First-principles data

With PET-OMAD-S+D3(BJ) (machine-learned potential), we obtain for KNaGeAs2 (Ima2) a mean atomic volume of 26.0 Å3/atom.

With PBE, we obtain for NaFeAs (P4/nmm) (-1% biaxial strain in the (001) plane) a mean atomic volume of 18.0 Å3/atom.

With RPBE, we obtain for rock-salt InN (Fm-3m) a mean atomic volume of 13.5 Å3/atom. As measured, InN (P63mc) has a volume of 15.39 Å³/atom (diffraction).

Calculations on AlB3N2P2 (P3m1) with PBE+D3(BJ) yield a mean atomic volume of 10.6 Å3/atom.

Calculations on AgScSe2 (I4_1/amd) (under uniaxial strain of -2% in the [110] direction) with MACE-MPA-0 (machine-learned potential) yield a mean atomic volume of 22.7 Å3/atom.

With PET-MAD-S 1.6 (machine-learned potential), we obtain for Cd4S3Te (P3m1) (biaxial ε∥ = -2.4%, (0001) plane) a mean atomic volume of 26.8 Å3/atom.

Calculations on MoNbTi2O8 (C2/m) (at 4 gigapascals) with optB88-vdW yield a mean atomic volume of 11.0 Å3/atom.

Calculations on PbHfO3 (P4mm) with PBE yield a mean atomic volume of 14.7 Å3/atom. In the lab, PbHfO3 (Pbam) shows a volume of 13.97 Å³/atom (diffraction).

Calculations on MoRu2Ir2Al4 (P3m1) (under uniaxial strain of +3% in the [0001] direction) with LDA yield a mean atomic volume of 16.5 Å3/atom.

Calculations on LiIrGa2 (Fm-3m) (-3% biaxial strain in the (001) plane) with BLYP yield a mean atomic volume of 15.0 Å3/atom. Experimentally, unstrained LiIrGa2 (Fm-3m) has a volume of 13.53 Å³/atom (diffraction).

With PBE, we obtain for BaCdBiF (P4/nmm) a mean atomic volume of 27.8 Å3/atom.

Calculations on GaH2F (P4/mmm) with PBEsol yield a mean atomic volume of 11.4 Å3/atom.

With SCAN, we obtain for zinc-blende ZnS (F-43m) a mean atomic volume of 19.4 Å3/atom. In the lab, it shows a volume of 20.51 Å³/atom (diffraction).

With GFN1-xTB (tight binding), we obtain for HfSi3C4 (P3m1) a mean atomic volume of 12.5 Å3/atom.

With PBEsol, we obtain for HgInSnO4 (Pmc21) a mean atomic volume of 13.7 Å3/atom.

Calculations on In3Al2As5 (Cm) (biaxial ε∥ = +1.5%, (001) plane) with PBEsol yield a mean atomic volume of 26.3 Å3/atom.

With PET-OMat-S (machine-learned potential), we obtain for CoPt3Ni2Cu6 (Pmm2) (biaxial ε∥ = +2.4%, (100) plane) a mean atomic volume of 13.0 Å3/atom.

With LDA, we obtain for Al2NP (R3m) (under uniaxial strain of +0.5% in the [1-100] direction) a mean atomic volume of 14.6 Å3/atom.

Calculations on In3TlSb2Bi2 (Cm) with PET-OMat-S (machine-learned potential) yield a mean atomic volume of 39.1 Å3/atom.

With PBE, we obtain for CaCo2O4 (C2/c) (remark: not the ground state) a mean atomic volume of 11.1 Å3/atom.

With PET-OMat-S (machine-learned potential), we obtain for MoNi4 (I4/m) (biaxial ε∥ = +0.5%, (001) plane) a mean atomic volume of 11.7 Å3/atom. As measured, unstrained MoNi4 (I4/m) has a volume of 11.66 Å³/atom (diffraction).

Calculations on AuCuV2Se4 (P-6m2) with SevenNet-l3i5 (machine-learned potential) yield a mean atomic volume of 19.7 Å3/atom.

With PBE, we obtain for Ga4PAs3 (I-42m) (-1.5% biaxial strain in the (001) plane) a mean atomic volume of 22.6 Å3/atom.

Calculations on Hg2SeTe (P3m1) (under uniaxial strain of +3% in the [11-20] direction) with r²SCAN yield a mean atomic volume of 32.8 Å3/atom.

With PET-OMat-S (machine-learned potential), we obtain for RhCuAl (P3m1) a mean atomic volume of 13.7 Å3/atom.

Calculations on Si7C4Ge3 (Cm) (under uniaxial strain of +1.5% in the [001] direction) with PET-OMAD-S (machine-learned potential) yield a mean atomic volume of 14.1 Å3/atom.

With rSCAN, we obtain for A15 V3Ge (Pm-3n) a mean atomic volume of 13.3 Å3/atom. Measurements on it find a volume of 13.65 Å³/atom (diffraction).

With PET-OMAD-S (machine-learned potential), we obtain for GaN (P6_3/mmc) (initial structure: NiAs type) a mean atomic volume of 9.6 Å3/atom. In the lab, GaN (P63mc) shows a volume of 11.52 Å³/atom (diffraction).

Calculations on SiGe (Pmma) (biaxial ε∥ = -1.2%, (100) plane) with Tersoff (force field) yield a mean atomic volume of 20.9 Å3/atom.

With PET-OMat-S+D3(BJ) (machine-learned potential), we obtain for HfZrS4 (C2/m) (-1% biaxial strain in the (100) plane) a mean atomic volume of 21.3 Å3/atom.

Calculations on theta-Al2O3 (C2/m) (under uniaxial strain of -1% in the [001] direction) with PBEsol yield a mean atomic volume of 9.4 Å3/atom. In experiments on unstrained Al2O3 (C2/m), the volume is 9.37 Å³/atom (diffraction).

Calculations on Pb2ZrSnO6 (Cm) with SevenNet-0 (machine-learned potential) yield a mean atomic volume of 14.7 Å3/atom.